Compound & Symmetry & Case & Functional & Result & experiment \\
\hline
PtAg8 & I4/mmm & (001) surface, 6.0 Å film & r²SCAN & average distance from each atom to its closest neighbor 2.819 Å; film thickness t from the outermost nuclear positions 4.154 Å; smallest interatomic separation 2.806 Å & - \\
HfGeO4 & I41/amd & - & GGA-PBEsol & mean atomic volume 11.6 A^3/atom & HfGeO4 (I41/a): volume 10.34 Å³/atom (diffraction) \\